Formula; Symmetry; Case; Method; Remark; ω_max(Γ) [1/cm]; experiment
Pt2Pd2GeSi3; Pm; -; PET-OMAD-S (machine-learned potential); without LO-TO splitting; 386; -
Ag4OI2; I4/mmm; in the unit cell of Na4OI2; SevenNet-l3i5 (machine-learned potential); without LO-TO splitting; 266; -
cadmium monoxide (CdO); F-43m; -; DFT (LDA); without LO-TO splitting; 354; CdO (rocksalt, Fm-3m): highest zone-centre phonon 262 cm⁻¹ (infrared measurements)
2H-SiGe; -; -1.5% [11-20] uniaxial strain; Tersoff (force field); without LO-TO splitting; 457; Si0.5Ge0.5 (diamond-type random alloy, Fd-3m): highest zone-centre phonon 490 cm⁻¹ (film, 300 K, Raman scattering)
CdI2-type hafnium(IV) selenide; -; ε_biax = -1.5% in the (0001) plane; optB86b-vdW; without LO-TO splitting; 223; -
FePt3B4; Pm; -; PET-OMat-S (machine-learned potential); without LO-TO splitting; 784; -
BST 50/50 (BaSrTi2O6); Amm2; -1.5% [001] uniaxial strain; DFT-PBEsol; without LO-TO splitting; 708; -
Ge5SSe4; Immm; -; PET-MAD-S 1.6 (machine-learned potential); without LO-TO splitting; 197; -
Ni3Cu3Sn2; Pmm2; -; MACE-MPA-0 (machine-learned potential); without LO-TO splitting; 216; -
Ga2In3BN6; Amm2; -; PET-OMAD-S (machine-learned potential); without LO-TO splitting; 779; -
CuPt-ordered InGaSb2; R3m; +1.2% biaxial strain in the (0001) plane; DFT-PBE; without LO-TO splitting; 190; -
Al2PAs; P-4m2; -; DFT-PBE; without LO-TO splitting; 403; -
RuNi3Si4; Pm; -; SevenNet-0 (machine-learned potential); without LO-TO splitting; 387; -
Cd4SSe2Te; P3m1; ε_biax = +2% in the (0001) plane; Stillinger-Weber (force field); without LO-TO splitting; 342; -
HfGeN2; P4/mmm; -; MACE-MPA-0 (machine-learned potential); without LO-TO splitting; 296; -
fluorite-type tin(IV) oxide; -; -; revPBE; without LO-TO splitting; 502; SnO2 (rutile, P42/mnm): highest zone-centre phonon 776 cm⁻¹ (single crystal, B2g, Raman)
PbGe4Se5; I4/mmm; -; PET-OMat-S (machine-learned potential); without LO-TO splitting; 184; -
BaZrGa6; P4/mmm; -; PET-OMat-S (machine-learned potential); without LO-TO splitting; 174; -
rock-salt NbC; Fm-3m; +1.5% biaxial strain in the (001) plane; PET-OMat-S (machine-learned potential); without LO-TO splitting; 497; unstrained NbC (Fm-3m): zone-centre TO phonon 17 THz, or 567 cm⁻¹ (zone-centre optical mode, TO and LO not distinguished)
GeSb2Se2Te2; I-4m2; -; PET-OMAD-S (machine-learned potential); without LO-TO splitting; 134; -
bismuth(III) chloride (BiCl3); Pm-3m; ε_biax = +1% in the (001) plane; DFT-PBEsol; without LO-TO splitting; 83; -
SiC3; P-4m2; biaxially strained by +4.5% in the (001) plane, cell otherwise fixed; DFT-PBEsol; without LO-TO splitting; 980; -
In5GaAs5Sb; P3m1; -; DFT (r2SCAN); without LO-TO splitting; 241; -
BaCdF2Cl2; R-3m; in the unit cell of BaHgF2Cl2; PET-OMAD-S+D3(BJ) (machine-learned potential); without LO-TO splitting; 338; -
CuIn2; P-3m1; -; DFT-PBEsol; without LO-TO splitting; 180; -
Cd4As2S; P3m1; -; DFT-PBEsol; without LO-TO splitting; 320; -
trigonal tellurium; -; biaxially strained by +2.4% in the (0001) plane, cell otherwise fixed; PBE+D3; without LO-TO splitting; 127; unstrained Te (trigonal, P3121): highest zone-centre phonon 140 cm⁻¹ (300 K, Raman scattering)
BaMgIrO4; I4mm; -; MACE-MPA-0 (machine-learned potential); without LO-TO splitting; 644; -
titanium orthosilicate (TiSiO4); Cmmm; ε_biax = +0.5% in the (010) plane; DFT-PBE; without LO-TO splitting; 820; -
WSSe; P-3m1; +1.5% uniaxial strain along [11-20], other dimensions held; optB88-vdW; without LO-TO splitting; 408; WSSe (P3m1): highest zone-centre phonon 422 cm⁻¹ (film, 1 layer, 10 K, Raman)
gallium monophosphide (GaP); R-3m; ε_biax = -1.6% in the (10-10) plane; DFT-PBE; without LO-TO splitting; 463; unstrained GaP (zinc blende, F-43m): highest zone-centre phonon 367 cm⁻¹ (Raman spectroscopy)
PtAu7; Fm-3m; -; PET-OMat-S (machine-learned potential); without LO-TO splitting; 148; -